| Compound | Symmetry | Case | observed | Theory | Remark | Result |
|---|---|---|---|---|---|---|
| Ni2AgAl | Fm-3m, No. 225 | on the lattice of Ni2GaAl | - | MS2 | - | magnetic moment per atom 0.00 μB per atom |
| TaWMo2C4 | P-6m2, No. 187 | -1.5% uniaxial strain along [1-100] | - | PET-OMat-S (machine-learned potential) | - | E_strain 1.062 meV/atom; longitudinal stress in uniaxial tension (+) or compression (−) -1.953 GPa |
| zincblende CuCl | - | +1.5% biaxial strain in the (110) plane, other dimensions held | unstrained CuCl (F-43m): highest zone-centre phonon = 166 cm⁻¹ (4.2 K, inelastic neutron scattering) | GGA-PBE | without LO-TO splitting | ω_max(Γ) 117 cm⁻¹ |
| ordered Sc0.875In0.125N | P2/m, No. 10 | - | - | GGA-PBEsol | - | orientationally averaged effective hole mass (harmonic average) 0.422 m_0 |
| WO2 | P63/mmc | - | WO2 (P21/c): volume = 11.09 Å³/atom (diffraction) | rVV10 | - | cell volume per atom 11.7 Å³ per atom |
| L12 YAl3 | - | - | - | PET-OMat-S (machine-learned potential) | without LO-TO splitting | ω_max(Γ) 287 cm⁻¹ |
| BePbSSe | P3m1, No. 156 | - | - | LDA | - | calculated smallest direct gap 0.658 eV |
| WC-type TaN | - | - | bulk modulus = 369 GPa (powder, synchrotron XRD in a diamond anvil cell to 41 GPa) | GGA-PBEsol | - | bulk elastic modulus 365 GPa |
| KLaSn2O6 | P4/mmm, No. 123 | -3% uniaxial strain along [001] | - | GGA-PBEsol | - | lattice constant a 4.079 Å; c 7.931 Å; crystal density 6.436 g cm⁻³; ⟨dNN⟩ 2.167 Å; minimum first-shell coordination distance d_min of La 2.669 Å; longest La–X distance (X = first-shell neighbor) 2.884 Å |
| Ge2BiSb3Te8 | C222, No. 21 | - | - | MACE-MPA-0 (machine-learned potential) | - | cell volume per atom 32.6 Å³ per atom |
| CoSb6Te2 | P-62m | - | - | LDA | - | lattice constant a 8.250 Å; c 3.847 Å; crystal density 7.650 g cm⁻³; ⟨dNN⟩ 2.874 Å |
| ordered Ba0.5Ca0.5TiO3 | P4mm, No. 99 | - | - | GGA-PBEsol | - | softest optical mode frequency at q = 0 (negative if unstable) -92.24 cm⁻¹; mean high-frequency relative permittivity 6.201; n_avg (long-wavelength limit, mean over directions) 2.490; birefringence (ne − no) -0.091 |